Computed values

According to HSE06@PBE, the (110) face of zinc-blende boron phosphide (8.0 Å film) has a calculated band gap of 1.42 eV. Experiment gives bulk BP (zinc blende, F-43m) a band gap of 2.0 eV.
At the PET-OMAD-S (machine-learned potential) level, the (11-20) face of AgInSn (P3m1) (3.5 Å film) shows a surface energy of 0.62 J/m².
According to r²SCAN+rVV10, CoPtNi2Si4 (Pm) has an energy of formation of -0.54 eV per atom.
According to DFT (PBEsol), TcNi3 (Pm-3m) has an energy of formation of 0.14 eV per atom.
At the HSE06@PBE level, the (010) face of HfSiO4 (hafnium silicate) (Cmmm) (6.5 Å film) shows a calculated smallest direct gap of 3.947 eV.
At the SevenNet-0 (machine-learned potential) level, the (010) surface of wolframite InTaO4 (P2/c) (11.6 Å film) shows a surface energy of 0.68 J/m².
At the HSE06@PBE level, the (100) surface of GaAl4P5 (Imm2) (7.8 Å film) shows a calculated smallest direct gap of 2.207 eV.
According to DFT (PBEsol), neutral V_{S} in antifluorite lithium sulfide (48-atom cell, S-rich) has a defect formation energy of 4.66 eV.
According to PBE+D3(BJ), a sheet of AgSiF6 (P-1) (1 layer) has a density of states within about 0.2 eV of the Fermi level of 0.646 states/eV per atom.
According to DFT (PBE), ZrGeO4 (I41/a) has a volume of 10.8 Å³ per atom. Experimentally, it has a volume of 10.41 Å³/atom (diffraction).
According to PBE0@PBE, the (11-20) surface of wurtzite GaN (P63mc) (14.3 Å film) has a calculated smallest direct gap of 3.806 eV. In the lab, bulk GaN (2H, P63mc) shows a band gap of 3.4 eV.
According to DFT (PBEsol), the (10-11) face of Fe2Ni (P-3m1) (9.9 Å film) has a mean distance to the nearest neighbour of 2.384 Å, a distance between the film's outermost nuclei of 7.963 Å and a shortest distance between two atoms of 2.366 Å.
According to PET-OMat-S (machine-learned potential), ordered AgTiSi0.5Ge0.5 (Pmn21) has a shear modulus (Hill average) of 53.22 GPa, a Young's modulus (Hill average) of 139.0 GPa, a Poisson's ratio (Hill average) of 0.306, a longitudinal speed of sound in a polycrystal of 5.237 km/s, a transverse speed of sound in a polycrystal of 2.771 km/s and an elastic Debye temperature of 362.5 K.
According to vdW-DF, the (001) surface of Ag (Fm-3m) (8.1 Å film) has a surface energy of 0.82 J/m². In experiments on Ag (Fm-3m), the mean surface energy is 1.13 J/m² (solid-vapor interface).
At the r²SCAN+rVV10 level, LiTi3Se6 (P-3m1) shows a density of states within about 0.4 eV of the Fermi level of 0.380 states/eV per atom.
According to PBE+D3(BJ), HfZrTiSe6 (P3m1) has a density of states within about 0.4 eV of the Fermi level of 0.214 states/eV per atom.